Simulation summary

According to r²SCAN+D3(BJ), As substituting for Se (next to 3 Sn) in SnPtS3Se (Cm) (1 in 6) has a unit-cell edge length a of 13.14 Å, a b lattice parameter of 3.629 Å, a lattice parameter c of 12.59 Å, an average distance from the dopant site to its 3 nearest neighbors of 2.691 Å and a per-atom volume change ΔV/V_0 of -0.692 %.
According to r²SCAN, CaZnSn intermetallic (F-43m) has a unit-cell edge length a of 6.661 Å.
At the r²SCAN level, a Pb substitutional on Ga in ordered In0.75Ga0.25P (P-4m2) (1 in 4) shows a unit-cell edge length a of 4.141 Å, a lattice parameter c of 11.67 Å, an average distance from the dopant site to its 4 nearest neighbors of 2.700 Å and a per-atom volume change ΔV/V_0 of 2.863 %.
At the PBEsol level, L21 HoAu2In shows a unit-cell edge length a of 6.895 Å, a crystal density of 13.65 g/cm³, a nearest-neighbor distance averaged over all atoms of 2.986 Å and a shortest nearest-neighbor distance of 2.986 Å. In experiments on it, a = 6.87 Å (diffraction).
According to r²SCAN, lanthanum gallium oxide (La3GaO) (C2/m) has a unit-cell edge length a of 13.79 Å, a b lattice parameter of 4.420 Å and a lattice parameter c of 9.682 Å.
At the r²SCAN level, a Pb substitutional on Ge in iron germanide (Fe3Ge) (Pm-3m) (1 in 8) shows a unit-cell edge length a of 3.697 Å, an average distance from the dopant site to its 12 nearest neighbors of 2.688 Å and a per-atom volume change ΔV/V_0 of 2.552 %.
At the r²SCAN+D3(BJ) level, tantalum tungsten selenide (Ta3WSe8) (Cm) shows a unit-cell edge length a of 13.03 Å, a b lattice parameter of 3.410 Å, a lattice parameter c of 11.83 Å, a crystal density of 8.684 g/cm³, a nearest-neighbor distance averaged over all atoms of 2.560 Å and a lattice parameter β (conventional cell) of 98.68 degrees. Experiment gives W0.25Ta0.75Se2 (alloy, CdCl2 type, R-3m) a density of 8.79 g/cm³ (powder, X-ray density).
According to r²SCAN, a N substitutional on C (next to 3 Nb and 1 Si) in TaNb2SiC4 (P3m1) (1 in 16) has a unit-cell edge length a of 3.291 Å, a lattice parameter c of 11.21 Å, an average distance from the dopant site to its 4 nearest neighbors of 2.020 Å and a per-atom volume change ΔV/V_0 of -0.521 %.
According to r²SCAN, a Mg substitutional on Zn (site 6 of 6) in copper zinc indium sulfide (CuZn3InS5) (P1) (1 in 12) has a unit-cell edge length a of 6.333 Å, a b lattice parameter of 6.679 Å, a lattice parameter c of 10.20 Å, an average distance from the dopant site to its 4 nearest neighbors of 2.431 Å and a per-atom volume change ΔV/V_0 of 0.775 %.
According to r²SCAN, a K substitutional on Ba (next to 1 Cu and 3 Ga) in Ba8CuGa2 intermetallic (C2/m) (12.5% K) has a unit-cell edge length a of 21.15 Å, a b lattice parameter of 5.655 Å, a lattice parameter c of 8.161 Å and an average distance from the dopant site to its 4 nearest neighbors of 3.687 Å.
At the r²SCAN level, a Ga substitutional on B in Ba2SrB2O6 (R-3m) (1 in 8) shows a unit-cell edge length a of 5.594 Å, a lattice parameter c of 18.67 Å, an average distance from the dopant site to its 3 nearest neighbors of 1.752 Å and a per-atom volume change ΔV/V_0 of 2.064 %.
At the r²SCAN level, Cl substituting for Se in Hg3SSe2 (Cmc21) (25% Cl) shows a unit-cell edge length a of 13.15 Å, a b lattice parameter of 7.583 Å, a lattice parameter c of 7.104 Å, an average distance from the dopant site to its 4 nearest neighbors of 2.971 Å and a per-atom volume change ΔV/V_0 of 4.062 %.